{"formula": "HgIn2S4", "sg": "P-42m", "xc": "PET-OMAD-S+D3(BJ) (machine-learned potential)", "elastic stiffness constant C44 [GPa]": 24.48, "ν_VRH": 0.297, "longitudinal sound velocity vl (polycrystalline) [km/s]": 3.350, "transverse sound velocity vt of the polycrystalline aggregate [km/s]": 1.799, "Debye temperature from elastic constants [K]": 207.2}
{"formula": "Bi2O2Se", "sg": "I4/mmm", "xc": "PET-OMAD-S (machine-learned potential)", "elastic stiffness constant C44 [GPa]": 11.16}
{"formula": "ordered In0.5Al0.5B2N3", "sg": "P3m1", "xc": "PET-OMat-S (machine-learned potential)", "elastic stiffness constant C44 [GPa]": 175.0, "ν_VRH": 0.206, "longitudinal sound velocity vl (polycrystalline) [km/s]": 10.22, "transverse sound velocity vt of the polycrystalline aggregate [km/s]": 6.216, "Debye temperature from elastic constants [K]": 1016}
{"formula": "Ca2ZnH6", "sg": "I4/mmm", "xc": "PET-OMAD-S (machine-learned potential)", "elastic stiffness constant C44 [GPa]": 38.38, "ν_VRH": 0.221, "longitudinal sound velocity vl (polycrystalline) [km/s]": 5.812, "transverse sound velocity vt of the polycrystalline aggregate [km/s]": 3.477, "Debye temperature from elastic constants [K]": 538.6}
{"formula": "Li3Pd", "sg": "I4/mmm", "case": "on the lattice of Li3In", "xc": "DFT (PBEsol)", "elastic stiffness constant C44 [GPa]": 13.83}
{"formula": "ordered In0.4Ga0.4Al0.2N", "sg": "I-4m2", "xc": "PET-OMAD-S (machine-learned potential)", "elastic stiffness constant C44 [GPa]": 100.1}
{"formula": "L10 AuCu", "sg": "P4/mmm", "xc": "MACE-MPA-0 (machine-learned potential)", "elastic stiffness constant C44 [GPa]": 65.02, "ν_VRH": 0.383, "longitudinal sound velocity vl (polycrystalline) [km/s]": 3.507, "transverse sound velocity vt of the polycrystalline aggregate [km/s]": 1.528, "Debye temperature from elastic constants [K]": 207.8}
{"formula": "GaB12C2", "sg": "R-3m", "xc": "PET-OMAD-S (machine-learned potential)", "elastic stiffness constant C44 [GPa]": 147.6, "ν_VRH": 0.146, "longitudinal sound velocity vl (polycrystalline) [km/s]": 11.74, "transverse sound velocity vt of the polycrystalline aggregate [km/s]": 7.560, "Debye temperature from elastic constants [K]": 1247}
{"formula": "ZrN", "sg": "Fm-3m", "case": "on the lattice of TiN", "xc": "DFT (PBEsol)", "elastic stiffness constant C44 [GPa]": 127.2}
{"formula": "Hf2PtNiGe2", "sg": "P-4m2", "xc": "SevenNet-l3i5+D3(BJ) (machine-learned potential)", "elastic stiffness constant C44 [GPa]": 51.03, "ν_VRH": 0.371, "longitudinal sound velocity vl (polycrystalline) [km/s]": 4.392, "transverse sound velocity vt of the polycrystalline aggregate [km/s]": 1.988, "Debye temperature from elastic constants [K]": 255.7}
{"formula": "NiCuAl2", "sg": "P3m1", "xc": "EAM (force field)", "remark": "doubtful: it relaxed to a cell whose proportions differ from the given one's by over 8%", "elastic stiffness constant C44 [GPa]": 30.49, "ν_VRH": 0.337, "longitudinal sound velocity vl (polycrystalline) [km/s]": 4.759, "transverse sound velocity vt of the polycrystalline aggregate [km/s]": 2.361, "Debye temperature from elastic constants [K]": 326.7}
{"formula": "NbSiC2", "sg": "P-4m2", "xc": "SevenNet-l3i5 (machine-learned potential)", "elastic stiffness constant C44 [GPa]": 29.99}
{"formula": "GeSSe", "sg": "P3m1", "xc": "rev-vdW-DF2", "elastic stiffness constant C44 [GPa]": 9.73}
{"formula": "VBr2", "sg": "P-3m1", "xc": "PET-OMat-S+D3(BJ) (machine-learned potential)", "remark": "not the ground state", "elastic stiffness constant C44 [GPa]": 11.47, "ν_VRH": 0.230}
{"formula": "La2PtZn", "sg": "P4/mmm", "xc": "PET-OMat-S (machine-learned potential)", "elastic stiffness constant C44 [GPa]": 9.69, "ν_VRH": 0.386, "longitudinal sound velocity vl (polycrystalline) [km/s]": 2.994, "transverse sound velocity vt of the polycrystalline aggregate [km/s]": 1.290, "Debye temperature from elastic constants [K]": 146.7}
{"formula": "W2Cr5N7", "sg": "P-6m2", "xc": "PET-OMat-S (machine-learned potential)", "elastic stiffness constant C44 [GPa]": 104.1, "ν_VRH": 0.251, "longitudinal sound velocity vl (polycrystalline) [km/s]": 7.055, "transverse sound velocity vt of the polycrystalline aggregate [km/s]": 4.067, "Debye temperature from elastic constants [K]": 649.6}
{"formula": "ZrSi5C3Ge3", "sg": "P3m1", "xc": "SevenNet-0 (machine-learned potential)", "elastic stiffness constant C44 [GPa]": 19.10}
{"formula": "rock-salt VN", "sg": "Fm-3m", "xc": "DFT (PBEsol)", "elastic stiffness constant C44 [GPa]": 130.2, "ν_VRH": 0.285, "longitudinal sound velocity vl (polycrystalline) [km/s]": 9.502, "transverse sound velocity vt of the polycrystalline aggregate [km/s]": 5.208, "Debye temperature from elastic constants [K]": 848.2, "measured": "Debye temperature = 527 K (NaCl type, 298 K, diffraction, X-ray Debye-Waller factors); VN (Fm-3m): C44 = 133 GPa (film, line-focus acoustic microscopy), Poisson's ratio = 0.256 (film, VRH average of measured elastic constants)"}
{"formula": "LiInF2", "sg": "P4/mmm", "xc": "SevenNet-0 (machine-learned potential)", "elastic stiffness constant C44 [GPa]": 2.09, "ν_VRH": 0.443}
{"formula": "MgCdScGa3O8", "sg": "R3m", "xc": "MACE-MPA-0 (machine-learned potential)", "elastic stiffness constant C44 [GPa]": 50.24, "ν_VRH": 0.328, "longitudinal sound velocity vl (polycrystalline) [km/s]": 6.623, "transverse sound velocity vt of the polycrystalline aggregate [km/s]": 3.353, "Debye temperature from elastic constants [K]": 492.3}
{"formula": "MoSiC2", "sg": "P3m1", "xc": "PET-OMat-S (machine-learned potential)", "elastic stiffness constant C44 [GPa]": 45.64, "ν_VRH": 0.365, "longitudinal sound velocity vl (polycrystalline) [km/s]": 7.364, "transverse sound velocity vt of the polycrystalline aggregate [km/s]": 3.396, "Debye temperature from elastic constants [K]": 502.9}
{"formula": "ScBi2FeO6", "sg": "R3", "xc": "SevenNet-0 (machine-learned potential)", "elastic stiffness constant C44 [GPa]": 37.85, "ν_VRH": 0.285, "longitudinal sound velocity vl (polycrystalline) [km/s]": 4.174, "transverse sound velocity vt of the polycrystalline aggregate [km/s]": 2.289, "Debye temperature from elastic constants [K]": 319.5}
{"formula": "ZrMoN2", "sg": "R-3m", "xc": "PET-OMat-S (machine-learned potential)", "elastic stiffness constant C44 [GPa]": 184.7}
{"formula": "In2CuSn", "sg": "P4/mmm", "xc": "PET-OMat-S (machine-learned potential)", "elastic stiffness constant C44 [GPa]": 7.88, "ν_VRH": 0.416, "longitudinal sound velocity vl (polycrystalline) [km/s]": 2.873, "transverse sound velocity vt of the polycrystalline aggregate [km/s]": 1.087, "Debye temperature from elastic constants [K]": 129.8}
{"formula": "fcc Ru", "xc": "DFT (PBE)", "elastic stiffness constant C44 [GPa]": 248.4, "ν_VRH": 0.246, "longitudinal sound velocity vl (polycrystalline) [km/s]": 6.797, "transverse sound velocity vt of the polycrystalline aggregate [km/s]": 3.944, "Debye temperature from elastic constants [K]": 541.2, "measured": "Ru (P63/mmc): Debye temperature = 600 K (0 K); Ru (hcp, P63/mmc): Poisson's ratio = 0.25 (298 K, annealed), longitudinal speed of sound = 6530 m/s, or 6.53 km/s (293 K), transverse speed of sound = 3740 m/s"}
{"formula": "ordered HgSe0.75Te0.25", "sg": "P3m1", "case": "cell parameters taken from Cd4Se3Te", "xc": "r2SCAN meta-GGA", "elastic stiffness constant C44 [GPa]": 10.14, "ν_VRH": 0.393, "longitudinal sound velocity vl (polycrystalline) [km/s]": 2.910, "transverse sound velocity vt of the polycrystalline aggregate [km/s]": 1.223, "Debye temperature from elastic constants [K]": 131.9}
{"formula": "SnGeSi12", "sg": "R3m", "xc": "PET-MAD-S 1.6 (machine-learned potential)", "elastic stiffness constant C44 [GPa]": 43.80, "ν_VRH": 0.245, "estimated Vickers hardness (empirical correlation) [GPa]": 7.479, "longitudinal sound velocity vl (polycrystalline) [km/s]": 7.056, "transverse sound velocity vt of the polycrystalline aggregate [km/s]": 4.098, "Debye temperature from elastic constants [K]": 488.8}
{"formula": "Nb5P6", "sg": "P6_3/mcm", "xc": "SevenNet-l3i5 (machine-learned potential)", "elastic stiffness constant C44 [GPa]": 73.10}
{"formula": "TiCuNiAl", "sg": "P4mm", "xc": "PET-OMat-S (machine-learned potential)", "elastic stiffness constant C44 [GPa]": 90.12, "ν_VRH": 0.394}
{"formula": "Sr2ZrMnO6", "sg": "P4/mmm", "xc": "PET-OMat-S (machine-learned potential)", "remark": "not the ground state", "elastic stiffness constant C44 [GPa]": 79.09}
{"formula": "ordered PbGe0.5Sn0.5", "sg": "P3m1", "xc": "SevenNet-l3i5 (machine-learned potential)", "elastic stiffness constant C44 [GPa]": 3.31, "ν_VRH": 0.439, "longitudinal sound velocity vl (polycrystalline) [km/s]": 2.626, "transverse sound velocity vt of the polycrystalline aggregate [km/s]": 0.869, "Debye temperature from elastic constants [K]": 89.94}
{"formula": "Ni5Ge2Al3", "sg": "P4/mmm", "xc": "PET-OMat-S (machine-learned potential)", "elastic stiffness constant C44 [GPa]": 18.32}